cubic Li2CuBi (space group Fm-3m) by DFT (PBEsol) -> heat of formation -0.20 eV atom⁻¹
rock-salt cadmium selenide by DFT-LDA -> V/N 21.7 Å³/atom; vs observed: CdSe (P63mc): volume = 28.05 Å³/atom (diffraction)
MnFeBi (space group P-62m) by DFT (r2SCAN) -> electronic DOS in a window of about ±0.2 eV centered on the Fermi energy 0.633 states/eV per atom, electron spin polarization in an energy window around EF -29.27 %, highest spin magnetic moment among all atomic sites 3.916 Bohr magnetons
Al4N3Sb (space group P3m1), at 2 GPa by DFT-LDA -> electronic DOS in a window of about ±0.2 eV centered on the Fermi energy 0.164 states/eV per atom
orthorhombic CaZrO2Se (space group Amm2) by DFT (PBE) -> heat of formation -2.51 eV atom⁻¹
wurtzite zinc sulphide, under uniaxial strain of +1.6% in the [11-20] direction by DFT-LDA (remark: without LO-TO splitting) -> maximum zone-center phonon frequency (no LO-TO splitting) 364 cm⁻¹; vs observed: unstrained ZnS (F-43m): highest zone-centre phonon = 277.5 cm⁻¹ (16 K, Raman scattering)
alpha-aluminum by DFT (PBEsol) -> crystal density 2.768 g/cm3, mean nearest-neighbour distance 2.840 Å, cell parameter a 4.016 Å, ⟨d⟩ from the Al site to its 12 NNs 2.840 Å; vs observed: density = 2.7 g/cm³ (cubic, 293 K), a = 4.05 Å
zinc-blende CdS (space group F-43m), at 4 GPa by DFT-LDA -> conduction-band effective mass 0.13 mₑ; vs observed: CdS (P63mc) at ambient pressure: electron mass = 0.2 m_e (0 K)
monoclinic TaNbCN (space group Cm), Cm-ordered, unlike-pair fraction 62% by DFT (PBE) -> V/N 11.2 Å³/atom
tetragonal Zn2HgSeTe2 (space group I-4m2), with the lattice vectors of Cd2HgSeTe2 by DFT (PBEsol) -> arithmetic mean of the Voigt and Reuss shear moduli 18.19 GPa, Young's modulus (Voigt–Reuss–Hill average) 43.65 GPa, C11 50.37 GPa, C12 7.04 GPa, C13 15.54 GPa, C33 41.10 GPa
tetragonal CsKAgScCl6 (space group P4/nmm) by DFT (PBEsol) (remark: doubtful) -> conduction-band effective mass 2.52 mₑ
monoclinic FeCo2Ni (space group C2/m), under uniaxial strain of -1.5% in the [010] direction by DFT (PBE) -> net spin moment 1.64 μB/atom
diamond-cubic germanium by CHGNet 0.3.0 (machine-learned potential) (remark: without LO-TO splitting) -> maximum zone-center phonon frequency (no LO-TO splitting) 157 cm⁻¹; vs observed: highest zone-centre phonon = 300.7 cm⁻¹ (diamond, single crystal, 298 K, Raman scattering)
orthorhombic PtPdSi2 (space group Pmn21) by PET-MAD-S 1.6 (machine-learned potential) -> V/N 14.9 Å³/atom
tetragonal GeZr3O8 (space group P-4m2) by MACE-MPA-0 (machine-learned potential) -> V/N 11.5 Å³/atom; vs observed: GeZr3O8 (I-42m): volume = 10.91 Å³/atom (diffraction)
monoclinic Cs2Fe3HfF12 (space group C2/m) by PBE+U -> highest spin magnetic moment among all atomic sites 3.780 Bohr magnetons